Compound & Symmetry & Method & Remark & Calculated band gap [eV] & experiment \\
\hline
AlSiCN & P3m1, No. 156 & HSE06 hybrid DFT & - & 4.41 & - \\
Bi$_{3}$SbO$_{7}$ & P$\bar{1}$, No. 2 & DD-RSH-CAM with spin-orbit coupling & - & 3.94 & band gap = 2.71 eV (powder, UV-vis diffuse reflectance) \\
TiV$_{2}$O$_{7}$ & Pa$\bar{3}$, No. 205 & HSE06 hybrid DFT & - & 3.49 & - \\
Mg$_{2}$AlCr$_{3}$S$_{8}$ & R$\bar{3}$m, No. 166 & HSE06 hybrid DFT & - & 2.83 & - \\
tetragonal BaTiN₂ & P4/nmm, no. 129 & DD-r2SCANH with spin-orbit coupling & - & 1.83 & - \\
K$_{5}$BiO$_{5}$ & C2, No. 5 & HSE06 hybrid DFT & - & 2.48 & - \\
orthorhombic perovskite sodium magnesium hydride & - & r2SCAN+rVV10 & - & 4.16 & - \\
PrVO$_{4}$ (praseodymium orthovanadate) & I4$_{1}$/a, No. 88 & HSE06 hybrid DFT & 4f levels left out & 4.60 & PrVO4 (I41/amd): band gap = 3.06 eV (optical absorption) \\
AgCuZnSiTe$_{4}$ & I$\bar{4}$, No. 82 & DD-RSH-CAM with spin-orbit coupling & - & 0.91 & - \\
tetragonal Na₂HgGeO₄ & I4̄, no. 82 & HSE06 hybrid DFT & - & 2.94 & - \\
Cu$_{2}$HgSiTeS$_{3}$ & Cm, No. 8 & HSE06 hybrid DFT & - & 1.24 & - \\
In$_{3}$AlO$_{6}$ & R$\bar{3}$, No. 148 & HSE06 hybrid DFT & - & 3.38 & - \\
In$_{4}$SbS$_{8}$ & Cm, No. 8 & r2SCAN+rVV10 & - & 0.00 & - \\
Ba2Sn3O8 & C2/m & r2SCANh & - & 3.73 & - \\
rhombohedral CsInI₂ & R3̄m, no. 166 & HSE06 hybrid DFT & - & 3.09 & - \\
Ir4Cu & I4/m & r2SCAN meta-GGA & - & 0.00 & - \\
Mg$_{14}$ZnBi & P$\bar{6}$m2, No. 187 & r2SCAN meta-GGA & - & 0.00 & - \\
Ca2AsI & R-3m & HSE06 hybrid DFT & - & 2.18 & - \\
2H-aluminum nitride & - & an optimally tuned hybrid & - & 6.50 & band gap = 6.2 eV (adamantine, 300 K) \\
CdAlBiTe & R3m, No. 160 & HSE06+D3 & - & 0.88 & - \\
Ag$_{3}$PbF$_{6}$ & Cmmm, No. 65 & HSE06 hybrid DFT & - & 1.23 & - \\
Sc2GeCl2 & R-3m & r2SCAN+D4 & - & 0.00 & - \\
wurtz-stannite Ag2HgGeS4 & Pmn21 & HSE06 hybrid DFT & - & 1.32 & - \\
Pd$_{6}$Ag$_{3}$Sn & P2/m, No. 10 & r2SCAN meta-GGA & - & 0.00 & - \\